Formula; Symmetry; Functional; Result; expt.
Mn₉Ba₃Sb₂As₆; I-4m2; r2SCAN+rVV10; average volume per atom 23.4 Å³/atom; -
Sc4Ir11B5; P4/m; PBE; net magnetization 0.00 μ_B/atom; -
Cu₄MgSi; F-43m; r²SCAN; ΔEf -0.01 eV per atom; -
PH₃Cl₃I; P1; r2SCAN+D4; net magnetization 0.00 μ_B/atom; -
AcBi₂O₄Cl; P4/mmm; r2SCAN+rVV10; ΔEf -2.20 eV per atom; -
CuBr₂; C2/m; PBEsol; "W (frontier d-orbital bandwidth) 1.00 eV; largest transfer integral within the frontier d-band manifold 0.132 eV; dimensionality of the strong-hopping network 2; spread in frontier d-orbital energies εd 0.00 eV"; -
Mg₃AcN₃; P6₃/mmc; r²SCAN; ΔEf -0.91 eV per atom; -
HoAu; Cmcm; PBE; ΔEf -0.91 eV per atom; -
CsB2F7; Imm2; PBE; net magnetization 0.00 μ_B/atom; -
ReVBr₆; P-31m; r2SCAN+U; ΔEf -0.76 eV per atom; -
ReF₄; P2/c; r2SCAN+rVV10; average volume per atom 13.7 Å³/atom; -
NbHfLuO₆; C2/c; r2SCANh; average volume per atom 11.5 Å³/atom; -
LiB₃O₅; P1; r2SCAN+D4; average volume per atom 8.0 Å³/atom; LiB3O5 (Pna21): volume = 8.98 Å³/atom (123 K, diffraction)
BaCa3O4; I4/mmm; HSE06; computed band gap 3.94 eV; -
BeTl₂Se₄; I-42m; r2SCAN+rVV10; ΔEf -0.31 eV per atom; -
Mn₅CuO₈; I-4m2; r²SCAN; "D_calc 5.15 g/cm³; formation energy with respect to competing phases 36 meV per atom; E_coh 4.94 eV per atom; DOS at EF 0.23 per eV per atom"; -
Pb₃Yb₅; P6₃/mcm; r²SCAN; net magnetization 0.16 μ_B/atom; -
VTiSr₂O₆; I4/mmm; r2SCAN+U; net magnetization 0.00 μ_B/atom; -
MnCuTeI; I2₁2₁2₁; r²SCAN; "largest altermagnetic band splitting 0.35 eV; avg. altermagnetic splitting ΔE_avg 0.067 eV; E(lowest non-altermagnetic order) − E(lowest altermagnetic order) 8.7 meV per magnetic atom"; -
Ba2CaBiO6; R-3; PBE; ΔEf -2.04 eV per atom; -
Mn₆BiO₈; Fm-3m; r²SCAN; "maximum on-site magnetic moment 4.22 μ_B; saturation magnetic polarisation Js 0.03 T; spin polarization ratio at the Fermi energy (absolute value) 43 %; FM stabilisation energy against the most favourable competing order -69 meV per magnetic atom"; -
Fe3Ir2; R-3m; r²SCAN; net magnetization 0.63 μ_B/atom; -
Bi₄Mn; Cmmm; r²SCAN; "D_calc 9.49 g/cm³; E_coh 2.39 eV per atom; DOS at EF 0.51 per eV per atom"; -
TaCsSe₃; P6₃mc; HSEsol; ΔEf -1.12 eV per atom; -
PtPdAs; P-62m; r²SCAN; average volume per atom 16.0 Å³/atom; -
Ac₃LaTe₆; R-3c; r2SCAN+D4; net magnetization 0.00 μ_B/atom; -
Cu4Mg5S7; P-3m1; r²SCAN; average volume per atom 16.3 Å³/atom; -
Ag₃O₄; Pm-3n; PBE; "modulus of rigidity (G) 15 GPa; elastic modulus 44 GPa"; -
TaLi₃O₄; I-43m; HSE06; average volume per atom 9.3 Å³/atom; TaLi3O4 (C2/c): volume = 9.43 Å³/atom (293 K, diffraction)
Ti4Co2N; Fd-3m; r²SCAN; "maximum on-site magnetic moment 0.91 μ_B; saturation magnetic polarisation Js 0.00 T; spin polarization ratio at the Fermi energy (absolute value) 0.0 %; FM stabilisation energy against the most favourable competing order -12 meV per magnetic atom"; -
ZrBH; R-3m; PBE; "modulus of rigidity (G) 129 GPa; elastic modulus 313 GPa"; -
Rb₂O; P-6; r²SCAN; electronic contribution to the dielectric constant from r2SCAN 3.34; -